Simulation summary

In2AlGaSe6 (P1), at 2 GPa by r2SCANh -> theoretical smallest valence-to-conduction band gap at the same k-point 2.059 eV
CaPdF6 (Fm-3m), on the lattice of SrPdF6 by r2SCAN meta-GGA -> lowest ω_opt(Γ) (< 0 if imaginary) 66.91 cm⁻¹, mean electronic dielectric constant ε_∞ 2.157, directionally averaged long-wavelength refractive index 1.469, extraordinary minus ordinary refractive index 0.000
SrAl3Si (I4mm) by HISS -> volume 21.1 Å³ per atom
Ni4AuAl3 (P4/mmm) by DFT-LDA -> formation energy -0.55 eV per atom
KNaS (P63/mmc) by r2SCAN meta-GGA -> volume 25.4 Å³ per atom
WSe3 (Pm-3m) by DFT (PBEsol) -> theoretical band gap 0.00 eV
Te (Pm-3m), at 1.5 GPa by DFT (PBEsol) -> volume 30.6 Å³ per atom [experimental value: Te (P3121) at ambient pressure: volume 33.94 Å³/atom (diffraction)]
Sn3S3Se2Te (P3m1), using the Zr3S3Se2Te cell parameters by rVV10 -> density of states N(E) averaged over approximately E_F ± 0.2 eV 0.276 states/eV per atom
Ca2Mg3Al (R-3m) by DFT (PBEsol) -> formation energy -0.15 eV per atom
Ti2CuAl3 (R-3m), +2.25% (11-20) biaxial strain by r2SCAN meta-GGA -> length of lattice vector a 5.225 Å, cell length c 12.11 Å, D_calc 4.248 g/cc, average nearest-neighbor distance 2.655 Å, shortest center-to-vertex distance in the Al coordination polyhedron 2.506 Å, longest Al–X distance (X = first-shell neighbor) 2.613 Å
TaNbMoP3 (R3) by DFT (PBEsol) -> elastic stiffness constant C33 438.3 GPa, elastic stiffness constant C44 201.3 GPa, ν_H 0.245, polycrystalline longitudinal elastic wave velocity v_l 6.791 km/s, transverse wave speed c_T in a polycrystalline solid 3.948 km/s, Debye temperature (elastic) 528.3 K
Cu2CrS4 (P-42m), +2% (001) biaxial strain by r2SCAN+rVV10 (remark: doubtful) -> lowest ω_opt(Γ) (< 0 if imaginary) 96.28 cm⁻¹
Hf2CrRh (P4/mmm) by DFT (PBEsol) -> theoretical band gap 0.00 eV
HgO2 (Pa-3), at 15 GPa by MACE-MPA-0 (machine-learned potential) (remark: without LO-TO splitting) -> highest optical phonon frequency at Γ 754 cm⁻¹
KNa4CuO2Se (P4/mmm) by PBEsol+U -> electron effective mass 0.51 m_e
Rh5Ni (P4/mmm), uniaxially strained by -2% along [001] by MACE-MPA-0 (machine-learned potential) -> volume 13.6 Å³ per atom
Lu3TlC (Pm-3m) by DFT-LDA -> density of states N(E) averaged over approximately E_F ± 0.2 eV 0.126 states/eV per atom
BCl3 (P63/m) by HSE06+D3 (remark: without LO-TO splitting) -> highest optical phonon frequency at Γ 951 cm⁻¹
FeAu2Sb (I4/mmm) by DFT (PBEsol) (remark: not the ground state; without LO-TO splitting) -> highest optical phonon frequency at Γ 141 cm⁻¹
TiTaGe (I4/mmm) by optB86b-vdW (remark: doubtful: it includes the strain energy of another functional's geometry) -> formation energy -0.48 eV per atom
TiAl5Mo3Ni3 (Cmm2) by DFT (PBEsol) -> density of states N(E) averaged over approximately E_F ± 0.4 eV 0.668 states/eV per atom, highest zone-center phonon frequency of the computed cell 349.3 cm⁻¹
CaSnN2 (I-42d) by DFT-LDA -> hole effective mass (harmonic mean over directions) 0.676 m_e
ScCd3AlO6 (R3m), at 12 GPa by GW (G0W0@PBEsol) -> theoretical smallest valence-to-conduction band gap at the same k-point 1.875 eV
Cd5S3Se2 (I-4m2), +2% uniaxial strain along [001] by DFT-LDA (remark: without LO-TO splitting) -> highest optical phonon frequency at Γ 308 cm⁻¹